CdMgO₂ (No. 166); HSE06; calculated band-gap energy: 2.87 eV
AlBN₂ (No. 115), -0.75% biaxial strain in the (110) plane; r²SCAN; strain component in the direction normal to (110): 0.657 %
TaAl₂LiO₆ (No. 58); vdW-DF (remark: doubtful: it includes the strain energy of another functional's geometry); enthalpy of formation: -2.91 eV atom⁻¹
ScFeO3 (R-3c); r²SCAN; enthalpy of formation: -2.54 eV atom⁻¹
SnSi7C8 (R3m); PBEsol; lowest optical-branch frequency at the BZ center (negative for an imaginary mode): 76.90 cm-1; average lattice thermal conductivity at 300 K: 152.5 W m-1 K-1; lattice thermal conductivity κ⊥ (normal to c) at 300 K: 201.5 W m-1 K-1; c-axis κ_lat at 300 K: 54.30 W m-1 K-1; directionally averaged lattice thermal conductivity at 300 K without isotope scattering: 186.5 W m-1 K-1
AlMo₂C (No. 166), on the lattice of Ti2AlC; HSE06; lowest optical-branch frequency at the BZ center (negative for an imaginary mode): 126.8 cm-1
tetragonal perovskite HfSrO₃; PET-OMat-S (machine-learned potential); atomic volume: 13.9 Å³ per atom
ZnHfN2 (I41/amd); PBEsol; effective mass of electrons: 0.39 m₀
Zn2Sn2PAs3 (C2); HSE06; crystallographic density Dx: 5.221 g cm⁻³; mean nearest-neighbour distance: 2.464 Å; unit-cell edge length a: 13.04 Å; b-axis lattice constant: 5.837 Å; unit cell dimension c: 5.823 Å; conventional-cell β: 116.4 deg
L12 Pt3Cu (Pm-3m); r²SCAN (remark: doubtful); mean carrier speed at the Fermi energy: 4.231 10⁵ m/s
Mo2TiTe6 (R-3); r²SCAN (remark: doubtful: it includes the strain energy of another functional's geometry); enthalpy of formation: -0.34 eV atom⁻¹
RhVTa₂ (No. 123); PET-OMat-S (machine-learned potential); enthalpy of formation: -0.31 eV atom⁻¹
SnGeSTe (Pmn21); rVV10; orientationally averaged effective hole mass (harmonic average): 0.289 m₀; modulus of rigidity (Hill average): 11.90 GPa; E_Hill: 30.87 GPa; frequency of the highest optical mode at Γ in the computed cell: 248.9 cm-1; Poisson's ratio from the Hill-averaged bulk and shear moduli: 0.297
BiLiSr (No. 194); LDA; orientationally averaged effective hole mass (harmonic average): 0.108 m₀
WTiTa₂C₂ (No. 156); PBEsol (remark: doubtful); intrinsic resistivity at 300 K: 41.8 μΩ·cm
BN (F-43m), -1% uniaxial strain along [001]; LDA; atomic volume: 5.7 Å³ per atom; vs expt.: unstrained BN (F-43m): volume = 5.91 Å³/atom (diffraction)